DFT results

At the EAM (force field) level, FeCo3 (Pmmm) ([010] axis strained uniaxially by -1%) shows a volume per atom of 11.2 A^3/atom. At the r2SCAN+rVV10 level, CuSn2ZnO4 (P4mm) (pressurized to 4 GPa) shows a ΔV/V0 of -6.846 %. At the DFT-PBEsol level, polydymite (trinickel tetrasulfide) (-2.4% biaxial strain parallel to (001), zero out-of-plane strain) shows an average nearest-neighbor distance of 2.141 Å, a shortest Ni–X distance (X in the first shell) of 2.112 Å and a longest center-to-vertex distance in the Ni coordination polyhedron of 2.228 Å. At the MACE-MPA-0+D3(BJ) (machine-learned potential) level, lanthanum copper oxysulfide (LaCuOS) (P4/nmm) shows a volume per atom of 16.3 A^3/atom. When LaCuOS (P4/nmm) is measured, the volume is 17.00 Å³/atom (diffraction). According to DFT-r2SCAN, cubic CsO4Cl (F-43m) (+1% uniaxial strain along [110]) (remark: doubtful) has a mh* (harmonic average over directions) of 3.688 m_0. According to DFT-PBE, PbTiO2Te (Pmm2) (remark: doubtful: it includes the strain energy of another functional's geometry) has a formation energy per atom of -1.49 eV/atom. According to DFT-PBE, 211 MAX phase Nb2AlC (pressurized to 3 GPa) (remark: without LO-TO splitting) has a highest optical phonon frequency at Γ of 642 1/cm. According to LDA+SOC, VRuSb (F-43m) (constrained to the NbRuSb lattice) has a bulk modulus of 129 GPa. At the DFT-PBEsol level, Mg2Co3Pd3C2 (P-4m2) shows a volume per atom of 12.1 A^3/atom. According to GLLB-SC, Ca5As3H (P63/mcm) has a mh* (harmonic average over directions) of 0.262 m_0. At the DFT-PBEsol level, polar orthorhombic hafnium dioxide (Pca21) (+1.6% biaxial strain parallel to (010)) (remark: doubtful) shows an electron effective mass of 1.64 m_0. At the DFT-PBE level, ordered AlP0.5As0.5 (R3m) (pressurized to 0.5 GPa) shows a lowest zone-centre optic mode frequency (negative when imaginary) of 89.30 1/cm and an average ε∞ of 8.762. According to LAK, Pt2NiCu3 (Cm) (-3% biaxial strain parallel to (001)) (remark: doubtful: the average over energy may be far from the value at the Fermi level itself, and can even change the other way) has a density of states N(E) averaged over approximately EF ± 0.2 eV of 0.622 states/eV per atom. According to DFT-PBE, discandium carbide (Sc2C) (P-3m1) (remark: doubtful) has a ħω_p (directional average) of 2.641 eV, an ab-plane unscreened plasma frequency of 3.004 eV, an unscreened plasma frequency along c of 1.696 eV and a ρλ along the c-axis of 36.84 10⁻¹⁶ Ω m². At the PBE+U level, GdCdO2Br (P21/m) shows a volume per atom of 22.6 A^3/atom. At the DFT-PBE level, Hf2WVO8 (C2/m) (-3% biaxial strain parallel to (001), zero out-of-plane strain) shows a calculated VBM–CBM gap of 0.00 eV. At the r2SCAN+D3(BJ) level, cubic perovskite cesium lead trifluoride shows an electron effective mass of 0.42 m_0. According to MACE-MPA-0 (machine-learned potential), a two-dimensional crystal of zirconium diselenide (ZrSe2) (-2.4% uniaxial strain along the shortest lattice vector) has a lowest zone-centre optic mode frequency (negative when imaginary) of 122.6 1/cm. According to DFT-r2SCAN, antimony (Sb) (Pm-3m) (pressurized to 1 GPa) has a Fermi velocity averaged over the Fermi surface of 16.73 10⁵ m/s, a Voigt–Reuss–Hill shear modulus of 28.18 GPa, a Young's modulus E in the Hill approximation of 74.39 GPa, an elastic modulus C11 of 163.5 GPa, an elastic modulus C12 of 21.45 GPa and an elastic modulus C44 of 13.44 GPa. In experiments on Sb (R-3m) at ambient pressure, the Young's modulus is 77.9 GPa (298 K). In experiments on Sb (trigonal, R-3m) at ambient pressure, the shear modulus is 20 GPa. According to DFT (LDA), HfTiGeSi3 (C2) (+3% shear deformation between [001] and [010]) has an average nearest-neighbor distance of 2.570 Å, a shortest Si–X distance (X in the first shell) of 2.548 Å and a longest center-to-vertex distance in the Si coordination polyhedron of 3.347 Å. At the DFT-r2SCAN level, Ti3W3Ir2 (Pmm2) (-2.4% biaxial strain parallel to (001)) shows a volume per atom of 15.0 A^3/atom. According to SevenNet-l3i5 (machine-learned potential), Sr2ScTaO6 (Pmm2) has a lowest zone-centre optic mode frequency (negative when imaginary) of -59.82 1/cm. At the DFT-PBEsol level, CsCl-type ruthenium monosilicide (Pm-3m) shows a lattice parameter a of 2.911 Å, a density of 8.698 g cm⁻³ and an average nearest-neighbor distance of 2.521 Å. Experiment gives it a = 2.909 Å (CsCl type) and a density of 8.5 g/cm³ (β, B2). According to DFT-PBE, Fe3Co2 (C2/m) (+1% biaxial strain parallel to (010)) has a total magnetic moment per atom of 2.27 μB/atom. At the DFT-PBE level, tantalum disilicide (TaSi2) (Fddd) (remark: doubtful: it includes the strain energy of another functional's geometry) shows a formation energy per atom of -0.44 eV/atom. Experiment gives TaSi2 (P6222) a formation enthalpy of -116.8 kJ/mol. According to DFT (LDA), Mg2CdZnO4 (P3m1) (pressurized to 1.5 GPa) has a volume per atom of 12.3 A^3/atom. At the GFN1-xTB (tight binding) level, SnW2MoS8 (P3m1) (remark: doubtful: it relaxed to a cell whose proportions differ from the given one's by over 8%) shows an elastic modulus C33 of 101.3 GPa, an elastic modulus C44 of 4.26 GPa and a Hill-averaged Poisson ratio of 0.332. At the DFT-PBEsol level, a two-dimensional crystal of CaH2O2 (in-plane εxx = εyy = +1.5%) shows a strain energy of 1.986 meV per atom and a mean in-plane 2D stress (positive = tensile) of 0.912 N/m. According to DFT (LDA), sodium niobium oxide (NaNbO3) (Pnma) has a density of 4.806 g cm⁻³, an average nearest-neighbor distance of 2.040 Å, a lattice parameter a of 5.473 Å, a unit-cell parameter b of 7.685 Å, a c of 5.385 Å and a shortest distance between niobium and a neighbouring atom of 1.968 Å. Measurements on NaNbO3 (orthorhombic, Pbcm) find a density of 4.55 g/cm³. At the SevenNet-l3i5 (machine-learned potential) level, KZnAs (F-43m) shows a formation energy per atom of -0.06 eV/atom. According to AM05, Fe2AsBr (R-3m) (on the lattice of Fe2PBr) (remark: doubtful) has a density of states N(E) averaged over approximately EF ± 0.2 eV of 0.857 states/eV per atom and a spin polarization near the Fermi level of -56.31 %. According to PET-OMat-S (machine-learned potential), Mn2TlS2 (I4/mmm) (remark: doubtful: it relaxed to a cell whose proportions differ from the given one's by over 8%) has a Voigt–Reuss–Hill shear modulus of 16.08 GPa, a Young's modulus E in the Hill approximation of 41.63 GPa, an elastic modulus C11 of 96.88 GPa, an elastic modulus C12 of 60.55 GPa, an elastic modulus C13 of 24.88 GPa and an elastic modulus C33 of 19.76 GPa.